Compound; Space group; System; experiment; Theory; Remark; Result
RbScO2; R-3m; (10-14) surface; -; r2SCAN meta-GGA; -; γ_surf 0.5 J/m²
MoIn6O12; R-3; -; -; r2SCAN meta-GGA; -; "shear elastic modulus 68 GPa; Young's modulus 179 GPa"
Ga2Rh2Sr; Fddd; (111)-oriented surface; -; r2SCAN meta-GGA; -; work function 3.1 eV
Tl2BiSbTe4; P2/m; -; -; r2SCAN+rVV10; -; "shear elastic modulus 21 GPa; Young's modulus 53 GPa"
ZrTeSe; P3m1; -; -; HSE06 hybrid DFT; -; heat of formation -1.3 eV per atom
Cd3BeTe4; P-43m; -; -; Boltzmann equation in r2SCAN+rVV10; -; "off-diagonal share of the lattice thermal conductivity at 300 K from r2SCAN Boltzmann transport 2.34 %; κL,max/κL,min at 300 K (r2SCAN, BTE) 1.00; smallest principal value of the lattice thermal conductivity tensor at 300 K from the Boltzmann transport equation with r²SCAN 4.47 W/m-K; mean relative spectral width of the phonon modes at 300 K from Boltzmann transport theory at the r²SCAN level 1.23 %; average lattice thermal conductivity at 300 K from the Boltzmann transport equation with r2SCAN 4.47 W/m-K; r²SCAN+rVV10 κl,avg at T = 300 K and grain size d = 20 nm 1.36 W/m-K"
ZrMgO3; R-3; -; -; r2SCAN+rVV10; -; "shear elastic modulus 78 GPa; Young's modulus 201 GPa"
Ge2TeSe; Pm; -; -; HSEsol; -; εs 52
orthorhombic InS; -; -; -; AMSET (on r2SCAN's bands); -; "electron mobility (μe) in the PD 117.4 cm²/(V s); hole mobility in the photodiode 70.8 cm²/(V s)"
kyawthuite (BiSbO4); -; -; -; DD-r2SCANH with spin-orbit coupling; -; offset of the lowest direct gap above the band gap computed with DD-r²SCANH 0.21 eV
CeLi2N2; P-3m1; -; -; r2SCAN meta-GGA; -; magnetic moment 0.0 μB per atom
CuLaBaTe3; Pnma; -; -; HSE06 with spin-orbit coupling where it matters, at 300 K; -; "HSE06 hole DOS mass 0.67 m_0; electron density-of-states effective mass (HSE06) 0.52 m_0"
Al3GaP4; P-43m; -; -; r2SCAN meta-GGA; -; ε_elec from r2SCAN 7.83
AlScO3 perovskite; -; -; volume 9.30 Å³/atom (293 K, diffraction); r2SCAN0; -; cell volume per atom 9 Å^3/atom
AlTc2; I4/mmm; (001)-oriented surface; -; r2SCAN meta-GGA; -; γ_surf 2.8 J/m²
Cu4Se5S; Pmmn; -; -; linear response in r2SCAN; -; λ 0.71
MoKRb2Cl6; Fm-3m; -; -; HSE06 hybrid DFT; -; "maximum atomic magnetic moment μ_max 2.07 Bohr magnetons; Js 0.00 T; ferromagnetic stabilization energy relative to the lowest competing magnetic order -2 meV per magnetic atom"
SrGeB2O6; R-3; -; -; HSE06 hybrid DFT; -; "κph(300 K) along a from HSE06 Boltzmann transport calculations 11.09 W/m-K; κph,b (300 K, HSE06 BTE) 11.09 W/m-K; lattice thermal cond. κ_latt ∥ c (T = 300 K, HSE06, Boltzmann eq.) 6.43 W/m-K; phonon MFP at 50% of cumulative κL at 300 K from the HSE06 Boltzmann transport equation 45.7 nm; HSE06-BTE average κ_lat at 300 K with no isotope scattering 9.67 W/m-K; 4ph share of the total scattering rate of heat-carrying phonons at 300 K (HSE06 phonon BTE) 5.3 %"
HfZr2O; Pnna; -; -; G₀W₀@r2SCAN; -; "hot-electron lifetime at 2 eV (G0W0) 5.2 fs; electron IMFP at 2 eV (G0W0) 1.3 nm; electron IMFP at 5 eV (G0W0) 0.3 nm; inelastic lifetime τ of 2 eV holes in the G0W0 approximation 3.4 fs; G0W0 hole inelastic mean free path at 2 eV 0.6 nm"
In3CuSe5; P1; -; -; r2SCAN meta-GGA; -; K0 34 GPa
GaCuZr4; P4/mcc; -; -; r2SCAN meta-GGA; the magnetic order is undecided; magnetic moment 0.1 μB per atom
A15 Zr3Au; Pm-3n; (221) surface; -; r2SCAN+rVV10; -; γ_surf 2.1 J/m²
GaBe2CuSe4; I-42m; -; -; Boltzmann equation in r2SCAN; -; "off-diagonal share of the lattice thermal conductivity at 300 K from r2SCAN Boltzmann transport 0.66 %; κL,max/κL,min at 300 K (r2SCAN, BTE) 1.17; smallest principal value of the lattice thermal conductivity tensor at 300 K from the Boltzmann transport equation with r²SCAN 15.25 W/m-K; mean phonon Γ/ω (r2SCAN, 300 K) 0.9 %; average lattice thermal conductivity at 300 K from the Boltzmann transport equation with r2SCAN 16.96 W/m-K"
Ba2SrSb2; P21/c; (11-1) surface; -; r2SCAN+rVV10; -; γ_surf 0.6 J/m²
SrPdTeO6; P-31c; temperature: 600, bands: hse06, carriers: electrons, doping: 19; -; AMSET without the carriers' screening of phonons (r2SCAN's bands fitted to HSE06's, with spin-orbit coupling); -; "n-type carrier mobility at 600 K computed with AMSET 1 cm²/(V s); AMSET electron mobility along the second-best axis at 600 K 1 cm²/(V s); POP share of the total electron scattering rate at 600 K (pure crystal) 92 %; polar optical phonon scattering rate of electrons in the pure crystal at 600 K 760.2 per ps; AMSET-calculated mobility at 600 K for an electron concentration of 10¹⁹ cm⁻³ 0.0 cm²/(V s); n-type electrical conductivity from AMSET at a carrier density of 10¹⁹ cm⁻³ and T = 600 K 1 S/cm"
Mn3CrP4O16; Pm; -; -; r2SCAN+U; -; "maximum atomic magnetic moment μ_max 3.30 Bohr magnetons; Js 0.04 T; ferromagnetic stabilization energy relative to the lowest competing magnetic order -8 meV per magnetic atom"
AlZnCa3; Cmcm; -; -; r2SCAN meta-GGA; -; "hyperbolic bandwidth 0.00 eV; CIELAB chroma 11; CIE L* 80; color coordinate a* 6; b* 9; smallest eigenvalue of the plasma frequency tensor 3.78 eV"
IrLa5Se4; I4/m; -; -; r2SCAN meta-GGA; -; "density 6.96 g/cm3; E_compound − E_competing phases 10 meV per atom; atomization energy per atom 5.66 eV per atom; electronic DOS g(EF) 0.88 per eV per atom"
ZnBe2Se3; Cc; -; -; r2SCAN, static, by perturbation theory; -; "static SHG d_max (parallel polarizations) 9.67 pm/V; static powder d_eff 6.88 pm/V"
Y2ScN3; P-3m1; -; -; AMSET without the carriers' screening of phonons (r2SCAN's bands fitted to HSE06's, with spin-orbit coupling); -; "POP share of the total electron scattering rate at 900 K (pure crystal) 98 %; best-to-worst-axis S²σ ratio at 900 K from AMSET, at the electron concentration that maximizes the best-axis S²σ 1.1; maximum n-type power factor along the best axis at 900 K (AMSET) 22.8 μW/(cm K²); n-type electrical conductivity from AMSET at a carrier density of 10¹⁹ cm⁻³ and T = 900 K 62 S/cm; AMSET-calculated mobility at 900 K for an electron concentration of 10¹⁹ cm⁻³ 38 cm²/(V s)"
cubic Laves phase W2Hf; -; -; -; r2SCAN meta-GGA; -; computed band gap Eg 0.0 eV
GaRu3Sr2; R-3m; -; -; r2SCAN meta-GGA; -; "vF (rms) 5.03 10⁵ m/s; plasma frequency along the a axis 4.95 eV; b-axis plasma energy ħω_p 4.95 eV; unscreened plasma frequency along c 3.52 eV"